First-principles data

* epsilon-titanium(II) hydride, ε_biax = +1% in the (110) plane: PET-OMat-S (machine-learned potential) lowest optical phonon at the zone centre (negative if imaginary) 1045 cm⁻¹
* Th2Pd (I4/mcm): DFT-r2SCAN lowest optical phonon at the zone centre (negative if imaginary) 60.46 cm⁻¹
* In3ScO6 (P-3m1): SevenNet-0+D3(BJ) (machine-learned potential) lowest optical phonon at the zone centre (negative if imaginary) -65.15 cm⁻¹
* PdCo3GeSi3 (Pm): SevenNet-l3i5 (machine-learned potential) lowest optical phonon at the zone centre (negative if imaginary) 94.63 cm⁻¹
* TiTeO4 (Cmmm): DFT-PBEsol lowest optical phonon at the zone centre (negative if imaginary) -317.1 cm⁻¹
* Ga3AlO6 (R3), -0.75% uniaxial strain along [0001]: DFT-PBEsol lowest optical phonon at the zone centre (negative if imaginary) 167.4 cm⁻¹, mean electronic relative permittivity 4.055, long-wavelength refractive index (mean over directions) 2.014, birefringence (extraordinary less ordinary index) -0.034
* ordered Cd0.5Hg0.5Te (P-4m2), ε_biax = +1% in the (100) plane: SevenNet-0+D3(BJ) (machine-learned potential) lowest optical phonon at the zone centre (negative if imaginary) 20.67 cm⁻¹
* Sb2Te3, sheet, +3% biaxial strain in its plane: DFT (LDA) lowest optical phonon at the zone centre (negative if imaginary) 48.24 cm⁻¹
* Al5Cu (P-3m1), -1.5% axial strain in the [0001] direction: EAM (force field) lowest optical phonon at the zone centre (negative if imaginary) 26.47 cm⁻¹
* Sb2SeTe2, two-dimensional crystal: DFT-PBEsol lowest optical phonon at the zone centre (negative if imaginary) 50.61 cm⁻¹
* Mo3InTe3 (P63/m), -1% uniaxial strain along [11-20]: PET-OMAD-S (machine-learned potential) lowest optical phonon at the zone centre (negative if imaginary) 37.77 cm⁻¹
* ferruccite (sodium borofluoride) (Cmcm): DFT-PBE lowest optical phonon at the zone centre (negative if imaginary) 43.11 cm⁻¹, mean electronic relative permittivity 1.748, long-wavelength refractive index (mean over directions) 1.322 [expt.: refractive index 1.3068 (at 589 nm, greatest principal value, optical mineralogy)]
* wurtzite indium monophosphide, P = 1.5 GPa: PET-MAD-S 1.6 (machine-learned potential) lowest optical phonon at the zone centre (negative if imaginary) 51.66 cm⁻¹
* CsAu (Pm-3m), -0.75% uniaxial strain along [111]: DFT (LDA) lowest optical phonon at the zone centre (negative if imaginary) 68.00 cm⁻¹
* CoIrNiAl (Pmmm): DFT-PBEsol lowest optical phonon at the zone centre (negative if imaginary) 144.0 cm⁻¹
* Cu2NiPt (C2/m): SevenNet-0 (machine-learned potential) lowest optical phonon at the zone centre (negative if imaginary) 96.17 cm⁻¹
* dinickel silicide (Fm-3m): SevenNet-l3i5 (machine-learned potential) lowest optical phonon at the zone centre (negative if imaginary) 209.6 cm⁻¹
* ZnAu2 (Fd-3m): DFT-PBEsol lowest optical phonon at the zone centre (negative if imaginary) -60.64 cm⁻¹
* MgPbCs2Br6 (P4/mmm): PET-OMat-S (machine-learned potential) lowest optical phonon at the zone centre (negative if imaginary) -106.5 cm⁻¹
* Al12Nb (Im-3): PET-OMat-S (machine-learned potential) lowest optical phonon at the zone centre (negative if imaginary) 125.0 cm⁻¹
* tetragonal BaTiO3 (P4mm): DFT (LDA) lowest optical phonon at the zone centre (negative if imaginary) -95.69 cm⁻¹
* TaAu (P4/mmm), at the lattice parameters of AuCu: EAM (force field) lowest optical phonon at the zone centre (negative if imaginary) 150.5 cm⁻¹
* dipalladium silicide (Fm-3m): BLYP lowest optical phonon at the zone centre (negative if imaginary) 154.6 cm⁻¹
* ordered ZnSe0.5Te0.5 (P3m1), ε_biax = -1.5% in the (11-20) plane: Stillinger-Weber (force field) lowest optical phonon at the zone centre (negative if imaginary) 75.77 cm⁻¹